* TiW3 (P2/m), -0.75% uniaxial strain along [001]: PET-MAD-S 1.6 (machine-learned potential) mean atomic volume 15.9 Å^3/atom
* CuSe (P4/nmm), -2.25% uniaxial strain along [100]: r²SCAN+D3(BJ) mean atomic volume 18.6 Å^3/atom; vs measured: unstrained CuSe (P63/mmc): volume 19.31 Å³/atom (diffraction)
* WTeO6 (P4mm): PBEsol mean atomic volume 13.6 Å^3/atom
* VZn2Al (P4/mmm), -3% biaxial (100) strain at constant perpendicular cell length: LDA electronic density of states near the Fermi level (within about 0.2 eV) 0.296 states/eV per atom, mean Fermi velocity ⟨vF⟩ 4.787 10⁵ m/s, strain energy Es 27.57 meV/atom, avg. in-plane stress (+ = tension) -12.19 GPa
* GaAl2N3 (P6_3mc): PBEsol+D3(BJ) (remark: doubtful: it includes the strain energy of another functional's geometry) formation energy from the elements -1.19 eV/atom
* Hf3S2Se3Te (P3m1), +2.4% biaxial strain parallel to (0001): r²SCAN+D3(BJ) lattice parameter a 3.821 Å, unit-cell edge length c 18.41 Å, crystallographic density Dx 6.880 g/cm³, average nearest-neighbor distance ⟨dNN⟩ 2.648 Å, distance from sulfur to the closest atom in its first coordination shell 2.566 Å, maximum distance from S to its first-shell neighbors 2.569 Å
* Pt8Ge3Si5 (Pm), +1% biaxial strain in the (001) plane: PET-MAD-S 1.6 (machine-learned potential) mean atomic volume 15.8 Å^3/atom
* divanadium pentoxide (Pmmn): LDA average electron effective mass 1.94 m0
* AgCu3In2 (Amm2): PW91 electronic density of states near the Fermi level (within about 0.2 eV) 0.245 states/eV per atom
* SrRh2P2 (I4/mmm): PBEsol electronic density of states near the Fermi level (within about 0.2 eV) 0.619 states/eV per atom
* CaMg2Sb2 (P-3m1), keeping the CaMg2Bi2 lattice: SevenNet-l3i5+D3(BJ) (machine-learned potential) Hill-averaged shear modulus GH 17.51 GPa, VRH-averaged elastic modulus E 44.76 GPa, elastic stiffness c11 58.28 GPa, elastic stiffness c12 25.83 GPa, elastic stiffness c13 19.67 GPa, elastic stiffness c33 55.86 GPa
* TaNbCr4 (F-43m), +2% biaxial strain parallel to (001): SevenNet-l3i5 (machine-learned potential) strain energy Es 7.397 meV/atom, avg. in-plane stress (+ = tension) 4.196 GPa
* ScSn3Si4 (Pm-3m), +1.5% biaxial (001) strain at constant perpendicular cell length: PBE electronic density of states near the Fermi level (within about 0.2 eV) 0.623 states/eV per atom, strain energy Es 4.606 meV/atom, avg. in-plane stress (+ = tension) 2.280 GPa
* alpha-aluminum(III) oxide (R-3c): MS2 mean atomic volume 8.5 Å^3/atom; vs measured: volume 8.49 Å³/atom (diffraction)
* Ge3Si3N8 (C2), +1.6% biaxial strain parallel to (001): HSE06@PBE calculated Eg 4.19 eV
* rhombohedral BaTiO3 (R3m), +3% biaxial strain in the (0001) plane: PBEsol avg. in-plane stress (+ = tension) 8.121 GPa
* In2PAs (I-42d), +0.8% biaxial strain parallel to (100): GFN1-xTB (tight binding) strain energy Es 0.657 meV/atom, avg. in-plane stress (+ = tension) 0.481 GPa
* RuCo2Si6 (P-3m1), -1% biaxial strain in the (11-20) plane: r2SCAN electronic density of states near the Fermi level (within about 0.2 eV) 0.323 states/eV per atom, avg. in-plane stress (+ = tension) -2.860 GPa
* Ga4B3P7 (Cm): PET-OMAD-S (machine-learned potential) lowest Γ-point phonon frequency excluding acoustic modes (imaginary reported as negative) 83.09 cm^-1
* BiFe2AlO6 (R3): MACE-MPA-0 (machine-learned potential) elastic stiffness c44 54.91 GPa, VRH Poisson's ratio 0.328, polycrystalline longitudinal elastic wave velocity vl 6.069 km s⁻¹, transverse wave speed cT in a polycrystalline solid 3.072 km s⁻¹, ΘD (elastic) 454.3 K
* LiBSiS4 (I-4): LDA average electron effective mass 0.49 m0
* Na2ZrMoO6 (R3): SCAN (remark: doubtful: it includes the strain energy of another functional's geometry) formation energy from the elements -2.67 eV/atom
* CuGe2Zn3O6 (P4mm), keeping the CuGe2Sn3O6 lattice: rSCAN total magnetic moment per atom 0.00 μB per atom
* BiAsTe (P3m1): r²SCAN+D3(BJ) (remark: doubtful: it includes the strain energy of another functional's geometry) formation energy from the elements -0.03 eV/atom
* spinel trisilicon tetranitride: HSEsol calculated minimum direct energy gap 4.683 eV; vs measured: band gap 4.8 eV (cubic spinel, powder, soft X-ray absorption and emission spectroscopy)
* KNaTe (Pnma), keeping the KNaSe lattice: HSE06@PBE calculated Eg 3.63 eV
* Co8Ge5Si3 (R3): PBEsol (remark: doubtful: it includes the strain energy of another functional's geometry) formation energy from the elements -0.44 eV/atom
* NbNi9Al2 (P4/mmm), -1.5% uniaxial strain parallel to [100]: optB88-vdW (remark: doubtful) electronic density of states near the Fermi level (within about 0.4 eV) 0.528 states/eV per atom
* Y2InGaO6 (R3): PBEsol mean atomic volume 12.7 Å^3/atom
* LiLa4AgO8 (Cmmm): vdW-DF-cx average electron effective mass 2.27 m0
* Mo3ReS5Se3 (Pm), +2% uniaxial strain parallel to [010]: PBE+D3(BJ) lattice parameter a 5.500 Å, unit-cell parameter b 3.254 Å, unit-cell edge length c 12.26 Å, crystallographic density Dx 6.595 g/cm³, average nearest-neighbor distance ⟨dNN⟩ 2.421 Å, distance from rhenium to the closest atom in its first coordination shell 2.364 Å
* InGaP2 (P3m1), -2.25% biaxial strain parallel to (10-10): PBEsol calculated minimum direct energy gap 0.663 eV; vs measured: unstrained InGaP2 (alloy, F-43m): band gap 1.9 eV (295 K)